With LDA, we obtain for InAlSe2Te in Cm (-0.75% uniaxial strain along [100]) a theoretical band gap of 0.0 eV. With PBEsol, we obtain for TiTaNb2Co4 intermetallic in Amm2, No. 38 (uniaxially strained by -0.8% along [001]) a theoretical band gap of 0.0 eV. Calculations on MgScS2I in I-4m2 (+1.5% biaxial strain in the (001) plane, other dimensions held) with r2SCAN yield a theoretical band gap of 2.4 eV. Calculations on magnesium tin zinc oxide (MgSnZn2O4) in P-42m, No. 111 (uniaxially strained by +1.6% along [001]) with mBJ yield a theoretical band gap of 1.5 eV. Calculations on O1-nickel dioxide in P-3m1, No. 164 (-0.75% isotropic strain within the (0001) plane) with GW (G0W0 from PBE) yield a theoretical band gap of 1.6 eV. Calculations on N8Pb3Si3 in R3, No. 146 with B3LYP yield a theoretical band gap of 1.8 eV. Calculations on hafnium niobium molybdenum carbide (HfNbMo2C2) in P3m1, No. 156 with r2SCAN yield a theoretical band gap of 0.0 eV. In the lab, Al2O3 (α, R-3c) shows a band gap of 8.7 eV (single crystal). With GW (G0W0 from PBEsol), we obtain for alumina (Al2O3) in Pnnm, No. 58 a theoretical band gap of 6.2 eV. With HSE03, we obtain for lithium hexafluoromanganate(IV) (Li2MnF6) in P-3m1, No. 164 a theoretical band gap of 4.6 eV. Measurements on ScN (Fm-3m) find a band gap of 1.2 eV (rock salt, ARPES). With r2SCAN, we obtain for rock-salt scandium nitride in Fm-3m, No. 225 a theoretical band gap of 0.4 eV. With HSE06@PBE, we obtain for InGaAl2N4 in Pm (+2% biaxial strain in the (001) plane, other dimensions held) a theoretical band gap of 2.5 eV. With MS2, we obtain for L10 PdPt a theoretical band gap of 0.0 eV.